IrPdCuGa (F-43m, no. 216), at 5 GPa by DFT-HSE06 => volume 13.2 Å³ per atom
ordered Mg0.4Cd0.6Se (I-4m2, no. 119), -0.5% biaxial strain in the (001) plane by DFT-r2SCAN (remark: without LO-TO splitting) => top optical phonon 320 cm⁻¹
Na2Li2ZrO4 (C2/m, no. 12) by DFT-r2SCAN => mean electron mass 0.65 electron masses
CaYIrRh3 (R3m) by DFT-r2SCAN => lattice constant a 5.314 Å, lattice constant c 12.95 Å, density 9.904 g/cm³, mean distance to the nearest neighbour 2.798 Å, shortest distance from Ir to its first shell of neighbours 2.648 Å, longest distance from Ir to its first shell of neighbours 2.649 Å
CaMg2Sb2 (P-3m1, no. 164) by PET-OMat-S (machine-learned potential) => mean lattice thermal conductivity at 300 K 4.291 W/(m K), lattice thermal conductivity across the c axis at 300 K 4.404 W/(m K), lattice thermal conductivity along the c axis at 300 K 4.065 W/(m K), mean lattice thermal conductivity at 300 K with a single isotope of each element 4.333 W/(m K) [observed: thermal conductivity = 4.55 W/(m K) (polycrystal, 295 K, laser flash)]
ZnC4H4SeS3 (P1, no. 1) by DFT (LDA) => computed band gap 1.98 eV
Ag2AsS3 (Imm2, no. 44) by MACE-MPA-0 (machine-learned potential) => volume 23.1 Å³ per atom
ordered Na1.5Li0.5SrO2 (Cm, no. 8), +1% biaxial strain in the (100) plane by DFT-HSE06 => computed smallest direct gap 4.375 eV
ordered Ga0.5Al0.5P0.5Sb0.5 (I212121, no. 24) by DFT-r2SCAN => hole mass (harmonic mean over directions) 0.200 m_e
ordered W1.5Mo1.5Al (R32, no. 155) by mBEEF => volume 14.9 Å³ per atom
Cd3Mg4S6Se (R3m, no. 160) by PET-MAD-S 1.6 (machine-learned potential) => energy of formation -1.28 eV per atom
Y3PdAg2 (P4/mmm, no. 123), at 1.5 GPa by DFT-r2SCAN => lowest optical phonon at the zone centre (negative if imaginary) 59.50 cm⁻¹
akimotoite (MgSiO3) (R-3), -1.5% uniaxial strain along [1-100] by rigid-ion Morse (force field) => energy relative to the unstrained cell 1.465 meV/atom, uniaxial stress, positive in tension -3.563 GPa
Ba2CaO3 (C2/c, no. 15), +2.4% shear strain between [001] and [010] by DFT-HSE06 => computed band gap 4.52 eV
AgZnScSe3 (Cm, no. 8) by DFT-PBEsol => elastic Debye temperature 144.1 K
InBiTa2O8 (P-1) by r2SCAN+D3(BJ)-ATM (remark: doubtful: it includes the strain energy of another functional's geometry) => energy of mixing from BiTaO4 and InTaO4 in the P-1 structure 7.293 meV/atom
AgSbS (C2/m, no. 12), at 3 GPa by DFT-PBEsol => lowest optical phonon at the zone centre (negative if imaginary) 39.97 cm⁻¹
MoAs (P-6m2, no. 187), -2% uniaxial strain along [0001] by rMS-RPBEl => volume 15.9 Å³ per atom
Mg2Sc3Cu (P4/mmm, no. 123) by DFT (LDA) (remark: doubtful: it includes the strain energy of another functional's geometry) => energy of formation -0.09 eV per atom
V2MoO8 (Cmm2, no. 35), +2% uniaxial strain along [100] by DFT-HSE06 => computed smallest direct gap 2.603 eV
CuInSiTe4 (I-4, no. 82) by DFT-PBEsol (remark: without LO-TO splitting) => top optical phonon 347 cm⁻¹
LiTaOsPb (F-43m, no. 216) by DFT-r2SCAN => mean lattice thermal conductivity at 300 K 7.109 W/(m K), mean lattice thermal conductivity at 300 K with a single isotope of each element 7.150 W/(m K)
ZrCu6Al (P4/mmm, no. 123), on the lattice of ZrNi6Al by DFT-r2SCAN => resistivity from phonons at 300 K (in the basal plane) 24.40 μΩ cm, resistivity from phonons at 300 K (along c) 59.58 μΩ cm, electron-phonon coupling constant λ 0.433, electrons' mean free path at 300 K 4.584 nm
HgI2Br (P1, no. 1) by SCAN+rVV10 => mean electron mass 0.61 electron masses
MoRh3Zn2 (P4/mmm) by DFT-HSE06 (remark: doubtful: it includes the strain energy of another functional's geometry) => energy of formation -0.42 eV per atom
MgC2 (P42/mnm, no. 136) by DD-PBE0 => computed band gap 4.36 eV
LaCuO (P4/nmm) by DFT-PBEsol => volume 19.2 Å³ per atom
Sr2Mg3Ga (R-3m, no. 166) by DFT-PBEsol => density of states within about 0.4 eV of the Fermi level 0.680 states/eV per atom, highest zone-centre vibration of the computed cell 271.0 cm⁻¹
MgScCoNi3 (R3m, no. 160) by DFT-r2SCAN => density 6.348 g/cm³, mean distance to the nearest neighbour 2.518 Å, lattice constant a 4.874 Å, lattice constant c 11.61 Å, mean distance from Ni to its 6 nearest neighbours 2.422 Å, mean distance from Co to its 6 nearest neighbours 2.392 Å
SrPbHg2O2S2 (P3m1, no. 156) by DFT-HSE06 => computed smallest direct gap 2.103 eV
ZrTiSi (I4/mmm, no. 139) by DFT-HSE06 => elastic constant C33 302.0 GPa, elastic constant C44 99.47 GPa, Poisson's ratio (Hill average) 0.331
LiNbO3-type ZnGeO3 by MACE-MPA-0 (machine-learned potential) => energy of formation -1.63 eV per atom